Crystal & Space group & Case & Theory & Average volume per atom [Å³/atom] & lab value \\
\hline
Al2ScPd3 & P4/mmm & - & r²SCAN & 15.4 & - \\
NbRu$_3$TaTi & #156 & - & SOGGA & 14.9 & - \\
CoZnSi & P21/m & - & HSE06 & 13.5 & - \\
Pb$_2$Se$_6$Sn$_3$Zn & #12 & - & r²SCAN & 27.3 & - \\
Mg2ZrO4 & C2/m & - & PET-OMAD-S (machine-learned potential) & 12.9 & - \\
CSi$_5$Sn$_2$ & #35 & - & PET-OMAD-S (machine-learned potential) & 20.2 & - \\
Ga5As4Sb & I-4m2 & - & HSE06 & 24.1 & - \\
BCr & #62 & - & HSE06 & 8.1 & BCr (Cmcm): volume = 8.50 Å³/atom (diffraction) \\
alpha-O & - & under 6 GPa & HSE06+D3 & 12.6 & - \\
ordered Ta$_{0.5}$Nb$_{0.5}$CoSi$_{0.75}$Ge$_{0.25}$ & #121 & - & r²SCAN & 14.7 & - \\
CsKS & #166 & - & r²SCAN & 39.7 & - \\
ordered Hf$_{0.5}$Zr$_{0.5}$SeTe & #164 & - & r2SCAN+D3(BJ) & 28.0 & - \\
AuBa$_2$O$_6$Sc & #225 & - & Hartree-Fock & 13.9 & - \\
WAlSe4 & Cmmm & - & r²SCAN & 22.5 & - \\
Zr4CO3 & P2/m & - & WC & 12.2 & - \\
ordered Hf$_{0.5}$Ti$_{0.5}$Nb$_3$ & #65 & - & MACE-MPA-0 (machine-learned potential) & 18.6 & - \\